DFT results

crystal, symmetry, method, remark, result, measured
caesium superoxide, C2/m, HSE, -, theoretical direct gap Eg^dir 2.49 eV, -
RbCoBr3, P6_3/mmc, r2SCAN+U+rVV10, -, electron density-of-states effective mass 11 mₑ; conduction-band effective DOS at 300 K 9.5e+20 per cm³; separation between the lowest conduction band and the next one of the same spin 0.00 eV; hole effective mass 2.1 mₑ; density of states effective mass of holes 5.7 mₑ; effective density of states for holes at T = 300 K 3.4e+20 per cm³, -
MnAuAsO, P4/nmm, r²SCAN, -, density of states at the Fermi energy 0.40 per eV per atom, -
AcRhSiN, P4/nmm, r²SCAN, -, formation enthalpy -1.3 eV atom⁻¹, -
Mg3ZnAl3Ge2, P-62m, r²SCAN, "metallic, and in good metals electrons carry most of the heat", electron thermal conductivity ke at 300 K (WF law) 31 W/m-K; Pugh's ratio B/G 1.96; longitudinal acoustic velocity 5.67 km/s; transverse speed of sound 3.13 km/s; average elastic wave velocity vm 3.49 km/s; TD 397 K; minimal lattice thermal conductivity (k_min) 0.97 W/m-K, -
Sc3Ru2RhSn3, P-62m, r²SCAN, -, per-atom electron population of the occupied Sn(5s) states 1.3; mean energy of the filled tin 5s states measured from the Fermi level -7.97 eV; per-atom electron population of the occupied Sn(5p) states 2.8; mean energy of the filled tin 5p states measured from the Fermi level -3.14 eV, -
W3MnB4, Pmm2, r²SCAN, -, plasma energy 4.86 eV; Fermi-surface rms average of vF 5.54 ×10⁵ m/s; product of electrical resistivity ρ and carrier mean free path λ 12.4 ×10⁻¹⁶ Ω m²; lowest plasma frequency ωp 4.28 eV; largest intraband plasma frequency 5.63 eV; electrical resistivity times electron mean free path (ρ·λ) for transport along the best axis 8.72 ×10⁻¹⁶ Ω m², -
Cs3NaHg2F9, P-3m1, HSE, -, theoretical energy gap for one spin direction 4.53 eV, -
ScCu6Si2, P4/mmm, r²SCAN, -, Bader partial charge averaged over Sc sites 1.61 e; Bader partial charge averaged over Cu sites -0.14 e; Bader partial charge averaged over Si sites -0.38 e, -
antifluorite K2IrCl6, -, HSE, -, maximum absolute site-projected moment within Ir spheres 0.61 μB, ordered moment 0.8 μB (for Ir)
Sr2Pd4GeSi3, P-4m2, r²SCAN, -, G 39.5 GPa; Young's modulus (Y) 105 GPa; Poisson's ratio 0.33; crystal density 6.69 g/cm3; hydrostatic bulk modulus 101 GPa; universal elastic anisotropy index 0.61, -
CaLaY, I4mm, r²SCAN, -, plasma energy 1.94 eV; Fermi-surface rms average of vF 2.33 ×10⁵ m/s; product of electrical resistivity ρ and carrier mean free path λ 32.7 ×10⁻¹⁶ Ω m²; lowest plasma frequency ωp 1.93 eV; largest intraband plasma frequency 1.94 eV; electrical resistivity times electron mean free path (ρ·λ) for transport along the best axis 32.5 ×10⁻¹⁶ Ω m², -
CsRb2I3, P-3m1, r2SCAN+rVV10, -, cell volume per atom 51 A^3/atom, -
Y2ScAuO, P4/mmm, r²SCAN, -, plasma energy 2.84 eV; Fermi-surface rms average of vF 2.68 ×10⁵ m/s; product of electrical resistivity ρ and carrier mean free path λ 18.7 ×10⁻¹⁶ Ω m²; lowest plasma frequency ωp 2.74 eV; largest intraband plasma frequency 3.03 eV; electrical resistivity times electron mean free path (ρ·λ) for transport along the best axis 14.8 ×10⁻¹⁶ Ω m², -
AgAuSn, R-3m, r²SCAN, -, 4d-projected local density of states at the Fermi level per eV per silver atom 0.050; 5d-projected local density of states at the Fermi level per eV per gold atom 0.073; 5s-projected local density of states at the Fermi level per eV per tin atom 0.068; 5p-projected local density of states at the Fermi level per eV per tin atom 0.47, -
CsCaSb, P4/nmm, r2SCAN+rVV10, -, in-plane electron effective mass m*ab 0.42 mₑ; conduction-band effective mass along c 0.92 mₑ, -
UVI6, C2/m, r2SCAN+U+rVV10, -, normalized first moment of the occupied I 5p projected density of states about the VBM -2.13 eV, -
C13H9IN2O6, P-1, r2SCAN+rVV10, -, hole mass 7° off [1−10] 2.0 mₑ; hole mass 4° off [110] 7.2 mₑ, -
K4Sr2SnP4, Cc, r2SCAN+rVV10, -, minimum Sn–P interatomic distance 2.51 Å; minimum Sr–P interatomic distance 3.07 Å; minimum K–P interatomic distance 3.13 Å, -
HfPdAgAl, F-43m, r²SCAN, -, minimum Hf–Ag interatomic distance 2.80 Å; minimum Hf–Pd interatomic distance 2.80 Å; minimum Pd–Al interatomic distance 2.80 Å, -
LaRh4Ir2, I4/mmm, r²SCAN, -, density of states at the Fermi energy 1.26 per eV per atom, -
YScMg2, P4/mmm, r²SCAN, -, magnetization 0.028 T; spin polarization of the density of states at the Fermi level -9 %, -
Na2MgSn2Se6, C2/m, r2SCAN+rVV10, -, average Bader volume of Na 9.7 Å³; average Bader volume of Mg 6.1 Å³; average Bader volume of Sn 16.4 Å³; average Bader volume of Se 35.9 Å³, -
NbSeBr, R3m, r²SCAN, -, electron band mass 4.60 mₑ, -